{"compound": "CuAu-ordered GaAlAs2", "space_group": "P-4m2", "method": "HSE06", "calculated direct band gap [eV]": 1.91}
{"compound": "Y2Zn17", "space_group": "R-3m", "method": "r²SCAN", "shear modulus [GPa]": 63, "Young's modulus of elasticity [GPa]": 154}
{"compound": "ZrTc2Zn(311)", "space_group": "Fm-3m", "method": "r2SCAN+rVV10", "remark": "perhaps lowered by a distortion", "E_surf [J/m2]": 1.8}
{"compound": "SrCo12B6", "space_group": "R-3m", "method": "r²SCAN", "ratio of the two largest principal plasma energies (smaller/larger)": 1, "α_sol (flat surface) [%]": 39, "visible light transmission (VLT) at 10 nm film thickness [%]": 23, "−ε′/ε″ (633 nm)": 0.17, "optical reflectivity at a wavelength of 633 nm [%]": 58, "variation of reflectance R with polarisation at 633 nm [points]": 1}
{"compound": "inverse spinel NiGa2O4(211)", "space_group": "Imma", "method": "r2SCAN+U", "E_surf [J/m2]": 1.7}
{"compound": "ZnMoN2", "space_group": "P63mc", "method": "BSE on r2SCAN", "X-ray linear dichroism (XLD) at the nitrogen K edge [Mb]": 2.54, "BSE depth of the lowest-energy N K-edge XAS peak below the CBM [eV]": -1.0}
{"compound": "La3IrO", "space_group": "Pnma", "method": "r²SCAN", "V/N [Å³ per atom]": 24}
{"compound": "rutile TaO2", "method": "r2SCAN+rVV10", "transport spin polarisation Pt (negative for minority spin) [%]": 0.00, "rms Fermi velocity [10⁵ m/s]": 5.55, "ωp,min over all directions [eV]": 3.01, "resistivity scaling figure of merit ρ0 × λ [10⁻¹⁶ Ω m²]": 12.1, "ρ × λ (best axis) [10⁻¹⁶ Ω m²]": 6.3, "ρλ along the worst axis [10⁻¹⁶ Ω m²]": 22.5}
{"compound": "Li2AgSb", "space_group": "F-43m", "system": "gap: G0W0, wavelength: 365, period: 100, width: 30, height: 150", "method": "Meep, on r2SCAN+rVV10 with the gap of G0W0 from r2SCAN", "wire-grid extinction ratio (ER) at λ = 365 nm [dB]": 56.6, "WGP transmittance at 365 nm [%]": 56}
{"compound": "TaBP2O9(110)", "space_group": "I-4c2", "method": "r²SCAN", "E_surf [J/m2]": 1.2}
{"compound": "sillimanite (Al2SiO5)", "space_group": "Pnma", "measured": "linear thermal expansion coefficient 4.67 10⁻⁶/K (293 to 673 K, mean coefficient from Skinner's)", "method": "r²SCAN", "r2SCAN full-QHA average linear CTE at room temperature [10⁻⁶/K]": 3.0, "r²SCAN fraction of the positive part of CTE(300 K) compensated by modes with γi < 0 [%]": 14, "r2SCAN-calculated κph/CLTE at room temperature [MW/m]": 6.29}
{"compound": "Bi5Ir2O12", "space_group": "C2/m", "method": "r²SCAN", "visible light transmission (VLT) at 10 nm film thickness [%]": 74, "−ε′/ε″ (633 nm)": 0.00, "optical reflectivity at a wavelength of 633 nm [%]": 20, "variation of reflectance R with polarisation at 633 nm [points]": 11, "mean interband contribution to Im ε between 800 and 2500 nm": 7.4, "average C_abs/V of a small sphere in water (λ = 700–1350 nm) [μm² per μm³]": 8.7}
{"compound": "Cu3GeSe4", "space_group": "I-42m", "method": "r²SCAN", "total magnetic moment per atom [μB per atom]": 0.0}
{"compound": "HfTiAl5Si", "space_group": "Pmm2", "system": "(101) surface", "method": "r²SCAN", "E_surf [J/m2]": 1.7}
{"compound": "HfTiTa2Al3", "space_group": "P-6m2", "method": "r²SCAN", "r2SCAN full-QHA average linear CTE at room temperature [10⁻⁶/K]": 7.9, "r²SCAN fraction of the positive part of CTE(300 K) compensated by modes with γi < 0 [%]": 0.00}
{"compound": "Fe3Co2", "space_group": "R-3m", "method": "time-dependent r2SCAN", "main EELS peak energy (TDDFT) [eV]": 25.5}